{"compound": "C7Si5", "space_group": "P3m1", "method": "PET-OMat-S (machine-learned potential)", "volume [Å³/atom]": 10.2}
{"compound": "CoFe", "space_group": "Pm-3m", "method": "BLYP", "net magnetic moment μ [μ_B/atom]": 2.21, "observed": "saturation moment per atom 2.35 μB (CuZn type, 0 K, ordered state)"}
{"compound": "WZ aluminium arsenide", "method": "GFN1-xTB (tight binding)", "remark": "without LO-TO splitting", "ω_max(Γ) [1/cm]": 343, "observed": "AlAs (zinc blende, F-43m): highest zone-centre phonon 363 cm⁻¹ (Raman)"}
{"compound": "theta-aluminum(III) oxide", "system": "under biaxial strain of -3% in the (001) plane", "method": "rigid-ion Morse (force field)", "energy difference ΔE with respect to the unstrained lattice [meV/atom]": 12.70, "average in-plane stress (tensile positive) [GPa]": -6.140}
{"compound": "Al3As2Sb", "space_group": "P3m1", "method": "MACE-MPA-0 (machine-learned potential)", "volume [Å³/atom]": 25.2}
{"compound": "RhCo", "space_group": "P3m1", "system": "-2.4% biaxial strain in the (0001) plane", "method": "rSCAN", "theoretical band gap [eV]": 0.00}
{"compound": "PbHf2SiO8", "space_group": "P3m1", "method": "GGA-PBEsol", "formation enthalpy [eV/atom]": -2.36}
{"compound": "InGaO3", "space_group": "R-3", "method": "GGA-PBEsol", "volume [Å³/atom]": 11.4, "observed": "InGaO3 (P63/mmc): volume 11.42 Å³/atom (diffraction)"}
{"compound": "ordered AlP0.5As0.5", "space_group": "Pmn21", "method": "PET-OMat-S (machine-learned potential)", "remark": "without LO-TO splitting", "ω_max(Γ) [1/cm]": 412}
{"compound": "Ag3Cu3Bi2", "space_group": "Pmm2", "system": "under biaxial strain of +1.5% in the (001) plane", "method": "GGA-PBE", "electronic DOS in a window of about ±0.2 eV centered on the Fermi energy [states/eV per atom]": 0.397, "energy difference ΔE with respect to the unstrained lattice [meV/atom]": 1.157, "average in-plane stress (tensile positive) [GPa]": 0.462}
{"compound": "Cu2InGaO4", "space_group": "P-3m1", "method": "GGA-PBE", "remark": "without LO-TO splitting", "ω_max(Γ) [1/cm]": 691}
{"compound": "MoReS2Se2", "space_group": "Cm", "system": "uniaxial strain ε = -2.4% along [010]", "method": "PBE+D3(BJ)", "remark": "doubtful: the cells may differ in a second way, such as a distortion that only some of them made, so their differences needn't come from the stated change", "volume [Å³/atom]": 17.9}